| formula | space group | case | method | remark | result | measured |
|---|---|---|---|---|---|---|
| KCuTe | P-6m2 | - | DFT (PBEsol) | - | ΔEf -0.6 eV atom⁻¹ | - |
| W2PbP | Cmm2 | - | PET-OMAD-S (machine-learned potential) | - | V/N 17 Å³ per atom | - |
| BaPt2As | I-42d | uniaxial [110] strain of -1% | r2SCAN meta-GGA | without LO-TO splitting | ω_max(Γ) 316 1/cm | - |
| YNaSe2 | P-3m1 | - | r2SCAN meta-GGA | - | calculated bandgap energy 2.3 eV | - |
| Cs2ZrCl6 | P-3m1 | uniaxial [1-100] strain of +1% | r2SCAN+D3(BJ)+SOC | - | V/N 31 Å³ per atom | unstrained Cs2ZrCl6 (Fm-3m): volume = 31.50 Å³/atom (diffraction) |
| AgHg2InSe4 | I-42m | - | DFT (PBEsol) | - | G_VRH 14.39 GPa; Hill Young's modulus EH 39.58 GPa; stiffness matrix element C11 63.64 GPa; stiffness matrix element C12 47.68 GPa; stiffness matrix element C13 47.45 GPa; stiffness matrix element C33 62.82 GPa | - |
| α-Tl | - | - | BLYP | - | density of electronic states g(E) within roughly 0.2 eV on either side of the Fermi level 0.556 states/eV per atom; average Fermi velocity 8.599 10⁵ m/s | - |
| SrCa2Ga4 | Immm | under biaxial strain of +1.2% in the (001) plane | HSE06 hybrid DFT | - | density of electronic states g(E) within roughly 0.2 eV on either side of the Fermi level 0.414 states/eV per atom; E_strained − E_unstrained 2.241 meV per atom; ⟨σ∥⟩ (tension positive) 1.095 GPa | - |
| Ir5Tl | Cmmm | - | DFT (PBEsol) | - | Debye temperature derived from elastic moduli 317.2 K | - |
| hcp In | P63/mmc | - | vdW-DF-C09 | - | density of electronic states g(E) within roughly 0.2 eV on either side of the Fermi level 0.473 states/eV per atom; isotropically averaged Drude plasma energy 9.752 eV; free-carrier plasma energy in the ab plane 9.384 eV; intraband plasma frequency ωp (E ∥ c) 10.45 eV; orientationally averaged ρλ figure of merit 7.587 10⁻¹⁶ Ω m²; basal-plane resistivity scaling figure of merit (ρ0λ) 8.145 10⁻¹⁶ Ω m² | In (I4/mmm): plasma energy = 10.9 eV (unrestricted Drude plus two-Lorentz fit) |
| Ba2ZrTiN4 | P4mm | +2.4% (001) biaxial strain, out-of-plane dimension fixed | DD-RSH-CAM | - | calculated direct band gap 2.434 eV | - |
| FePt2Ni | P4/mmm | under biaxial strain of -0.5% in the (001) plane | DFT-LDA | - | V/N 13 Å³ per atom | - |
| Ag2HgGeTeSSe2 | P1 | - | MS1 | doubtful: the gap is so narrow that the bands may be inverted | orientationally averaged effective hole mass (harmonic average) 0.167 mₑ | - |
| SnTe2 | I4/mmm | - | MACE-MPA-0 (machine-learned potential) | doubtful: it includes the strain energy of another functional's geometry | ΔEf -0.2 eV atom⁻¹ | - |
| CaPb2SnTe4 | P2/m | +2.4% uniaxial strain along [001] | WC | - | E_strained − E_unstrained 2.580 meV per atom; uniaxial stress (tension positive) 1.082 GPa | - |
| Ca3GeO5 | P-43m | - | DFT (PBEsol) | - | V/N 14 Å³ per atom | - |
| La2YSn | P4/mmm | - | HSE06 hybrid DFT | - | V/N 31 Å³ per atom | - |
| wolframite-type GaTaO4 | - | under biaxial strain of -2.4% in the (001) plane | DFT-LDA | - | calculated bandgap energy 3.4 eV | unstrained GaTaO4 (P2/c): band gap = 4.61 eV (powder, diffuse reflectance) |
| Ni4PtAl5 | P4/mmm | - | MACE-MPA-0 (machine-learned potential) | - | stiffness matrix element C44 103.0 GPa; Poisson's ratio (Hill) 0.346 | - |
| TlScF6 | R-3 | under uniaxial strain of +3.6% in the [0001] direction, other dimensions fixed | r2SCAN meta-GGA | - | calculated bandgap energy 4.7 eV | - |
| GaAlPSb | P-4m2 | - | r2SCAN meta-GGA | - | V/N 25 Å³ per atom | - |
| AlB4N3P2 | R3m | -3% (0001) biaxial strain, out-of-plane dimension fixed | LAK | - | calculated bandgap energy 0.4 eV | - |
| SiCl4 | C2/c | external pressure of 3 GPa | r2SCAN+D3(BJ) | - | calculated direct band gap 6.409 eV | - |
| Ni3InSn2 | P6/mmm | - | r2SCAN meta-GGA | - | room-temperature resistivity 8 μΩ-cm | - |